Computed values

crystal	symmetry	case	measured	functional	remark	result
Al4NAs2Sb	R3m	-	-	GGA-PBEsol	doubtful: differences from other cells or methods may come from unequal k-meshes, smearings or other settings	density of states within about 0.2 eV of the Fermi level 0.114 states/eV per atom
LuGa2Al2	I4/mmm	+2% biaxial strain in the (001) plane	-	WC	-	density of states within about 0.2 eV of the Fermi level 0.462 states/eV per atom
CoNi₃Cu₂	P3m1	[112̄0] axis strained by +2.4%, remaining dimensions unchanged	-	mBEEF	-	density of states within about 0.2 eV of the Fermi level 0.849 states/eV per atom; spin polarisation near the Fermi level -65.24 %; largest spin moment on one atom 1.904 μB
SrAuAs	P6̄m2	-	-	HSE03+SOC	-	density of states within about 0.2 eV of the Fermi level 0.173 states/eV per atom; mean Fermi velocity 4.038 10⁵ m/s
BaZnGa₂Ge	I4̄m2	-	-	GGA-PBEsol	-	density of states within about 0.2 eV of the Fermi level 0.289 states/eV per atom
Co₃Ga₂Ge₂	R3̄m	-	-	r²SCAN	-	density of states within about 0.2 eV of the Fermi level 0.243 states/eV per atom
CdTe	I4/mmm	-	-	LAK	-	density of states within about 0.2 eV of the Fermi level 0.218 states/eV per atom; mean Fermi velocity 4.334 10⁵ m/s
Ag₅Si	Amm2	ε_[100] = +1%, uniaxial	-	r²SCAN	-	density of states within about 0.2 eV of the Fermi level 0.294 states/eV per atom; energy relative to the unstrained cell 0.365 meV/atom; uniaxial stress, positive in tension 0.762 GPa
Sr₂CuWO₆	C2/m	-	Sr2CuWO6 (I4/m): ordered moment 0.57 μB (for Cu, 3 K, high-flux neutron powder diffraction)	GGA-PBEsol	-	density of states within about 0.2 eV of the Fermi level 0.142 states/eV per atom; spin polarisation near the Fermi level -39.85 %; largest spin moment on one atom 0.596 μB
MoSiC₂	P4̄m2	at 5 gigapascals	-	r²SCAN	-	density of states within about 0.2 eV of the Fermi level 0.686 states/eV per atom; mean Fermi velocity 3.824 10⁵ m/s
Ti4Se3Te5	-	sheet	-	GGA-PBEsol	-	density of states within about 0.2 eV of the Fermi level 0.476 states/eV per atom
SbNiF₆	R3̄	at 3 gigapascals	-	GGA-PBEsol	-	density of states within about 0.2 eV of the Fermi level 0.316 states/eV per atom; spin polarisation near the Fermi level -70.94 %; largest spin moment on one atom 1.456 μB